cubic Mo₃Si (Pm3̄n, no. 223), in the Cr₃Si lattice; WC; calculated energy band gap 0.00 eV
HfSiO4 (P2), +4.5% shear strain between [001] and [010]; RPBE; calculated energy band gap 4.94 eV; vs experiment: unstrained HfSiO4 (amorphous): band gap = 6.0 eV
Te-I, biaxially strained by +0.8% in the (0001) plane; HSE06+SOC (remark: doubtful: the step to a band edge, which was taken from another method's bands, may not hold here); calculated energy band gap 0.25 eV; vs experiment: unstrained Te (P3121): band gap = 0.33 eV (298 K)
rhombohedral RbLaF₄ (R3̄m, no. 166), biaxially strained by +0.8% in the (0001) plane; DFT (r2SCAN); calculated energy band gap 7.41 eV
klockmannite CuSe (P6₃/mmc, no. 194); PBE+D2; calculated energy band gap 0.00 eV
SnSiTe2F2 (Pmn21); HSE06@PBE; calculated energy band gap 0.98 eV
trigonal SnPtS₄ (P3m1, no. 156); PBE+D3(BJ); calculated energy band gap 0.70 eV
tetragonal BiOCl, at 6 gigapascals; rSCAN; calculated energy band gap 3.15 eV; vs experiment: BiOCl (P4/nmm) at ambient pressure: band gap = 3.44 eV
rhombohedral NaBiS₂ (R3̄m, no. 166), biaxially strained by -0.5% in the (0001) plane; DFT (PBEsol); calculated energy band gap 1.39 eV; vs experiment: NaBiS2 (alloy, Fm-3m): band gap = 1.4 eV (nanostructure, optical absorption)
CuPt-ordered InGaAs2 (R3m), +0.5% biaxial strain in the (0001) plane; WC+SOC (remark: doubtful: so small a gap may close between the k-points); calculated energy band gap 0.04 eV; vs experiment: Ga0.5In0.5As (alloy): band gap = 0.8 eV (polycrystal, 100 K, direct, n = 5e16 to 2.5e18 cm-3, photoconductivity)
1T-SnSSe, biaxially strained by -0.5% in the (0001) plane; GW (G₀W₀@PBE) (remark: doubtful: the step to a band edge, which was taken from another method's bands, may not hold here); calculated energy band gap 1.35 eV; vs experiment: SnSSe (alloy, P-3m1): band gap = 1.59 eV (nanostructure, diffuse reflectance)
Ga4TeSe3 (P3m1); DFT (LDA); calculated energy band gap 0.28 eV
tetragonal CaZnO₂ (I4₁/amd, no. 141); GW (G₀W₀@PBEsol); calculated energy band gap 4.07 eV
GeSn2N4 (P21/m), +1% uniaxial strain along [001]; AM05; calculated energy band gap 0.29 eV
Ag2AuCl3 (P-3m1); r2SCAN+D3(BJ)-ATM; calculated energy band gap 0.52 eV
ferroelectric LiNbO₃ (R3c, no. 161); DFT (PBEsol); calculated energy band gap 3.47 eV; vs experiment: optical gap = 3.9 eV (single crystal, 298 K, approximate, absorption edge near 320 nm, undoped, unreduced)